DFT results

| compound | symmetry | system | method | theoretical bandgap [eV] | lab value |
|---|---|---|---|---|---|
| Mg3HgSTe3 | P3m1 | (11-20) surface, 4.5 Å film | HSE06@PBE | 3.2 | - |
| GaInO3 | R3c | (11-20) surface, 10.5 Å film | HSE06@PBE | 2.9 | bulk GaInO3 (β-Ga2O3 type, C2/m): band gap 3.3 eV (approximate) |
| 3C-gallium(III) phosphide | - | (110) face, thickness t = 5.8 Å | DFT-PBE | 0.5 | bulk GaP (sphalerite, F-43m): band gap 2.24 eV (298 K) |
| δ-gallium(II) selenide | P6_3mc, no. 186 | two-dimensional structure, thickness of 3 layers | PBE+D4 | 1.3 | GaSe (P63mc): band gap 2.3 eV (film, 3 layers, 77 K, scanning tunnelling spectroscopy) |
| Na2MnCl4 | Pbam, no. 55 | (010) face, thickness t = 6.0 Å | DFT-PBE | 2.0 | - |
| MgHgSeTe | R3m, no. 160 | (11-20) face, thickness t = 6.7 Å | HSE06@PBE | 2.2 | - |
| ScGaAlN3 | Imm2 | (010) surface, 6.6 Å film | HSEsol | 3.0 | - |
| lithium tetrafluoroaluminate (LiAlF4) | - | thin film exposing the (110) face, roughly 9 Å in thickness, outermost F sites occupied by Br | HSE06@PBE | 5.9 | - |
| Al2Ga2P3As | Amm2, no. 38 | - | DFT-PBEsol | 1.2 | - |
| GaAlB2N4 | P3m1, no. 156 | (11-20) face, thickness t = 4.3 Å | PBE0@PBE | 3.5 | - |
| In2GaPAs2 | P3m1, no. 156 | - | DFT-HSE06 | 0.7 | - |
| ZnAl2O4 spinel | Fd-3m | - | DFT-r2SCAN | 4.7 | - |
| Sn2GeSSe5 | Cm, no. 8 | two-dimensional structure, thickness of 3 layers | HSE06@PBE | 1.0 | - |
| 2H-gallium antimonide | - | (10-10) face, thickness t = 3.7 Å | DFT-PBEsol | 1.2 | GaSb (P63mc): band gap 0.84 eV (nanostructure, monochromated valence EELS onset) |
| Sr3P4 | Fdd2, no. 43 | - | PBE0@PBE | 2.2 | - |
| Na4TlCl4Br | R-3m, no. 166 | - | DFT-PBEsol | 3.4 | - |